Calculated properties

crystal, symmetry, case, method, remark, result, experiment
half-Heusler yttrium palladium bismuthide, -, +2% uniaxial strain along [110], DFT (PBE), without LO-TO splitting, highest optical phonon frequency at Γ 152 cm⁻¹, -
Si2GeSn, P3m1, +0.8% uniaxial strain along [11-20], DFT (r2SCAN), -, average DOS within approximately ±0.2 eV of the Fermi level 0.025 states/eV per atom, -
In₂GaSb₂As, No. 44, -, PET-OMAD-S+D3(BJ) (machine-learned potential), -, Debye temperature from elastic constants 209.0 K, -
TaMo₇N₈, No. 156, -, LAK, -, computed E_gap 0.00 eV, -
MgInAlO₄, No. 160, +1.6% biaxial strain in the (0001) plane, DFT (r2SCAN), -, E_strained − E_unstrained 5.163 meV/atom; mean in-plane normal stress in the tension-positive convention 4.660 GPa, -
TiVCN, P4/mmm, -, DFT (r2SCAN), without LO-TO splitting, highest optical phonon frequency at Γ 643 cm⁻¹, -
ScBi₂GaO₆, No. 146, -1.5% uniaxial strain along [0001], DFT (PBEsol), -, unit-cell parameter a 5.630 angstrom; unit cell dimension c 13.81 angstrom; calculated density 8.262 g cm⁻³; mean nearest-neighbour distance 2.062 angstrom; minimum first-shell distance around Bi 2.316 angstrom; maximum distance from Bi to its first-shell neighbors 2.475 angstrom, -
PbZrO₃ (lead zirconate), No. 87, on the lattice of PbTiO3, DFT (PBEsol), -, hole effective mass m_h* harmonically averaged over directions 1.240 mₑ, -
hexagonal InGaO3, P63/mmc, -, HSE06@PBE, -, computed min. direct gap 3.372 eV, "InGaO3 (β-Ga2O3 type, C2/m): band gap = 3.3 eV (approximate)"
SrTiO₃ (strontium titanate), No. 160, -, GW (G₀W₀@PBE), -, computed E_gap 3.76 eV, "SrTiO3 (Pm-3m): band gap = 3.2 eV (powder, photoelectrochemical photocurrent spectrum)"
AgCrS₂ (silver chromium disulfide), No. 160, -4.5% biaxial strain in the (0001) plane, DFT (PBE), -, magnetization M 0.75 Bohr magnetons per atom, -
InPGe, P63/mmc, -, DFT (PBE), doubtful: it relaxed to a cell whose proportions differ from the given one's by over 8%, average DOS within approximately ±0.2 eV of the Fermi level 0.412 states/eV per atom, -
Ge₂BiSbSe₅, No. 160, -, rev-vdW-DF2, doubtful: the gap is so narrow that the bands may be crossed or inverted, computed E_gap 0.03 eV, -
In₂SbAsSe₃Te₃, -, "nanosheet, on the lattice of Ga2SbAsSe3Te3", DFT (PBEsol), -, computed min. direct gap 0.514 eV, -
Cu₃Al, No. 59, -, DFT (PBEsol), -, mean atomic volume 12.0 Å^3/atom, -
Re₂Pt₂SnSb, No. 160, -, PW91, -, computed E_gap 0.00 eV, -
ScAlO₃ (scandium aluminate), No. 12, "+1.5% biaxial strain in the (001) plane, other dimensions held", DFT-LDA, -, E_strained − E_unstrained 6.116 meV/atom; mean in-plane normal stress in the tension-positive convention 6.738 GPa, -
GaB₃N₄, No. 12, -, r²SCAN+D3(BJ), -, mean atomic volume 10.0 Å^3/atom, -
SiGe3, P-6m2, +2% uniaxial strain along [1-100], SCAN, -, mean atomic volume 22.4 Å^3/atom, -
Ca₂PbH₆, No. 164, -, DFT (PBE), -, bulk elastic modulus 38 GPa, -
Pt5Ni3, Cmm2, -, DFT-LDA, -, magnetization M 0.38 Bohr magnetons per atom, -
SnCSi2O8, P3, on the lattice of GeCSi2O8, DFT (PBE), -, mean nearest-neighbour distance 1.535 angstrom; average distance from the Sn site to its 4 nearest neighbors 1.963 angstrom, -
Ni4MnFe3, I4/mmm, -, DFT (PBE), doubtful, average DOS within approximately ±0.2 eV of the Fermi level 0.884 states/eV per atom; near-E_F spin polarization -41.77 %, -
Ag₄AlVO₆, No. 22, +3% uniaxial strain along [010], PET-OMat-S (machine-learned potential), -, mean atomic volume 12.7 Å^3/atom, -